Crystal, Space group, Theory, Volume per atom [Å³/atom], experiment
Ti₂Fe₃Li₅O₁₀, P1, r2SCAN+U, 9.2, -
Bi₅SnMn₂La, P4/mmm, r2SCAN+rVV10, 28.1, -
CuWO3, P-62m, r2SCAN meta-GGA, 12.3, -
CaBiFeO4, Pmc21, r2SCAN+U, 13.5, -
Ru₃O₈, P2₁/c, r2SCAN meta-GGA, 10.8, -
ordered MgFeSn₀.₅Ge₀.₅, P4mm, DFT (PBEsol), 16.8, -
In₂PdSiSe₆, P3₁, r2SCAN meta-GGA, 27.4, -
HfGeAs₂, P2₁/m, r2SCAN+rVV10, 18.7, -
BaMnSbSe4, P-1, r2SCAN meta-GGA, 32.9, -
LaTaON₂ (lanthanum tantalum oxynitride), I2₁2₁2₁, r2SCAN+rVV10, 13.2, -
AgLa₃O₅, P3m1, r2SCAN meta-GGA, 17.9, -
AgCoF5, C2/c, r2SCAN+U, 13.6, "volume 13.41 Å³/atom (293 K, diffraction)"
CrFe₅Ni₃Li₆O₁₅, P-1, r2SCAN+U, 9.0, -
AuBa₂, P4/mmm, r2SCAN meta-GGA, 48.2, -
CaAs, P-62m, r2SCAN+rVV10, 26.0, volume 26.39 Å³/atom (diffraction)
Pt₉Si, P4/m, r2SCAN meta-GGA, 15.1, -